Calculated properties

Formula & Symmetry & System & Functional & Remark & Result & expt. \\
\hline
MgKSb & P4/nmm & - & PBE & - & average volume per atom 32.5 Å³/atom & volume 31.65 Å³/atom (diffraction) \\
ScInMg2Al2O8 & Pm & at 3 GPa & PBE & doubtful & hole conductivity effective mass (directional harmonic mean) 3.586 m_e & - \\
YHf$_{2}$ & R$\bar{3}$m & - & PBEsol & - & average volume per atom 24.0 Å³/atom & - \\
SnTi$_{3}$O$_{4}$ & Imm2 & - & PBEsol & - & E$_{f}$ -2.19 eV/atom & - \\
Al$_{3}$Ga$_{3}$P$_{2}$As$_{4}$ & P3m1 & +3.38% shear strain between [1-100] and [0001] & GLLB-SC & - & computed min. direct gap 1.777 eV & - \\
Cu$_{2}$ScLaO$_{4}$ & C2/m & - & SevenNet-0 (machine-learned potential) & - & average volume per atom 15.6 Å³/atom & - \\
ordered HfBr$_{1.5}$Cl$_{1.5}$ & Cm & +1% biaxial strain in the (001) plane & PBE+D3(BJ) & - & distance from Cl to its farthest first-shell neighbor 2.564 Å; strain along the (001) plane normal -0.480 % & - \\
bcc Si & Im-3m & - & rev-vdW-DF2 & - & average volume per atom 15.0 Å³/atom & Si (Fd-3m): volume 20.02 Å³/atom (diffraction) \\
NiPd & R$\bar{3}$m & +2% biaxial strain in the (0001) plane & MEAM (force field) & - & energy relative to the unstrained structure 9.901 meV/atom; avg. in-plane stress (+ = tension) 5.647 GPa & - \\
KNaVNbO6 & Pmmm & - & SevenNet-l3i5 (machine-learned potential) & - & incompressibility 175 GPa & - \\
ordered Mg$_{0.5}$Zn$_{0.5}$ & P$\bar{6}$m2 & +0.75% biaxial strain in the (0001) plane & r2SCAN & - & average volume per atom 18.2 Å³/atom & - \\
PtTiS$_{4}$ & P2/m & - & PBE+D3(BJ) & - & average volume per atom 18.2 Å³/atom & - \\
TiSi$_{3}$O$_{8}$ & C2/m & - & r2SCAN & - & lowest ω$_{opt}$(Γ) (< 0 if imaginary) 144.0 cm-1; average ε$_{∞}$ 4.200; static refractive index n(0) averaged over directions 2.049 & - \\
rock-salt sodium fluoride & Fm$\bar{3}$m & - & PBE & - & static k value 5.4 & static permittivity 5.05 (tabulated) \\
Zn5S4Se & I-4m2 & -1.2% biaxial strain in the (001) plane & r2SCAN & - & strain along the (001) plane normal 1.438 % & - \\
příbramite (CuSbSe2) & Pnma & +1.5% biaxial strain in the (001) plane & PBE & - & energy relative to the unstrained structure 2.035 meV/atom; avg. in-plane stress (+ = tension) 0.938 GPa; hole conductivity effective mass (directional harmonic mean) 1.358 m_e & - \\
nickel thioindate thiospinel & - & - & PBEsol & - & E$_{f}$ -0.43 eV/atom & - \\
Al$_{4}$ZnMgO$_{8}$ & F$\bar{4}$3m & - & LDA & doubtful & hole conductivity effective mass (directional harmonic mean) 1.058 m_e & - \\
lanthanum aluminum oxide & R3m & - & SevenNet-0+D3(BJ) (machine-learned potential) & - & E$_{f}$ -2.50 eV/atom & La2Al2O6 (R-3c): formation enthalpy -3588 kJ/mol (298 K) \\
hexagonal nickel monoselenide & P6$_{3}$/mmc & +1% biaxial strain in the (11-20) plane & vdW-DF-cx & - & computed band gap E$_{g}$ 0.00 eV & - \\
SnSi$_{2}$GeO$_{8}$ & P1 & - & rigid-ion Morse (force field) & - & average volume per atom 16.6 Å³/atom & - \\
AlGa$_{3}$As$_{2}$Sb$_{2}$ & R3m & +2.25% biaxial strain in the (0001) plane, other dimensions held & SCAN & - & computed band gap E$_{g}$ 0.00 eV & - \\
NaPbO$_{2}$ & P4/mmm & - & SevenNet-0 (machine-learned potential) & - & lowest ω$_{opt}$(Γ) (< 0 if imaginary) -100.7 cm-1 & - \\
ordered WSe$_{1.5}$Te$_{0.5}$ & - & nanosheet & PBEsol & doubtful & IP 4.84 eV & - \\